Computed values

With HSE06+D3(BJ), we obtain for a two-dimensional crystal of SnGeBi4Se8 a theoretical Eg of 0.3 eV.
Calculations on orthorhombic tridymite (SiO2) (C2221) (+2% uniaxial strain along [100]) with DFT-HSE06 yield a theoretical Eg of 7.3 eV. In experiments on unstrained SiO2 (amorphous, fused silica), the band gap is 9.0 eV (298 K).
Calculations on Pb3Cd2S2Te3 (Cm, No. 8) (in the Pb3Zn2S2Te3 lattice) with DFT-HSE06 yield a theoretical Eg of 0.6 eV.
With LDA (VWN), we obtain for D03 Fe3Ge a theoretical Eg of 0.0 eV.
With DFT (LDA), we obtain for TlCdSbBr6 (P312, No. 149) a theoretical Eg of 2.4 eV.
Calculations on V10CuAu (C2/m, No. 12) with mBEEF yield a theoretical Eg of 0.0 eV.
Calculations on TiPdGe (Pnma) (at 20 GPa) with DFT-r2SCAN yield a theoretical Eg of 0.0 eV.
Calculations on A15 V3Pt with DFT-r2SCAN yield a theoretical Eg of 0.0 eV. As measured, V3Pt (Pm-3n) has a band gap of 0 eV (a metal, no gap).